Calculated properties

Compound; Space group; System; Functional; Remark; Result; experiment
BaNiO3; P63mc; Zn substituting for Ni, 1 in 6; DD-r2SCANH; -; "computed maximum gap around the Fermi energy 1.926 eV; computed electronic gap between occupied and empty levels 1.359 eV; cell spin magnetic moment 2 Bohr magnetons; highest spin magnetic moment among all atomic sites 0.318 Bohr magnetons"; -
CaLaAsSe; R3m; neutral Vac(Ca), supercell size: 28 atoms; DSH; -; "computed maximum gap around the Fermi energy 0.735 eV; computed electronic gap between occupied and empty levels 0.723 eV; cell spin magnetic moment 2 Bohr magnetons; highest spin magnetic moment among all atomic sites 0.259 Bohr magnetons"; -
Y3Sc3In2N8; R-3m; -; DFT-PBEsol; -; "computed maximum gap around the Fermi energy 0.497 eV; computed electronic gap between occupied and empty levels 0.497 eV"; -
Cu2InGaS4; I-42m; -; evGW@r2SCAN; -; "computed maximum gap around the Fermi energy 1.116 eV; computed electronic gap between occupied and empty levels 1.116 eV"; -
ordered ZnS₀.₅Se₀.₅; Pm; P(Se) (site 2 of 4), sublattice concentration 1/8; TASK; -; "computed maximum gap around the Fermi energy 3.023 eV; computed electronic gap between occupied and empty levels 0.000 eV"; -
HgO; P3221; Au substituting for Hg, 1 in 12; HISS; doubtful; computed maximum gap around the Fermi energy 1.941 eV; undoped HgO (Pnma): band gap 2.19 eV (photoconductivity)
Bi₂SSe₂; C2/m; -; GW (G0W0@r2SCAN); -; "computed maximum gap around the Fermi energy 0.811 eV; computed electronic gap between occupied and empty levels 0.811 eV"; -
Rb2KAu3Bi2; R-3m; neutral Rb-on-K antisite, 32-atom cell; DFT-HSE06; -; "computed maximum gap around the Fermi energy 1.415 eV; computed electronic gap between occupied and empty levels 1.415 eV"; -
Zn₈S₄Se₃Te; P3m1; -; r2SCAN50; -; "computed maximum gap around the Fermi energy 3.632 eV; computed electronic gap between occupied and empty levels 3.632 eV"; -
Sn₅Ge₃Si₄; P3m1; -; DFT-HSE06; -; "computed maximum gap around the Fermi energy 0.237 eV; computed electronic gap between occupied and empty levels 0.237 eV"; -
Li2FeBr4; Cmmm; Ga substituting for Fe, 1 in 4; DFT-HSE06; doubtful: two programs disagree under PBEsol; computed maximum gap around the Fermi energy 1.429 eV; -
stannite-type Cu₂HgSiTe₄; -; -; B1WC; -; "computed maximum gap around the Fermi energy 1.057 eV; computed electronic gap between occupied and empty levels 1.057 eV"; -
BeZn₃Te₄; P-4m2; Se(Te) (next to 2 Be and 2 Zn), sublattice concentration 1/16; PBE0; -; "computed maximum gap around the Fermi energy 3.142 eV; computed electronic gap between occupied and empty levels 3.142 eV"; -
Sr4PbO5; I4; neutral Sr-on-Pb antisite, 40-atom cell; r2SCAN+rVV10; -; "computed maximum gap around the Fermi energy 2.979 eV; computed electronic gap between occupied and empty levels 2.979 eV"; -
Ag2ZnSiS4; Pc; Sb substituting for Si, 1 in 4; DD-RSH-CAM; doubtful; computed maximum gap around the Fermi energy 1.159 eV; undoped Ag2ZnSiS4 (Pc): optical gap 3.28 eV (at an unstated temperature, by diffuse reflectance spectroscopy)
hexagonal YGaO₃; P6₃cm; Ti(Ga), sublattice concentration 1/6; DFT-HSE06; -; "computed maximum gap around the Fermi energy 4.066 eV; computed electronic gap between occupied and empty levels 0.000 eV"; -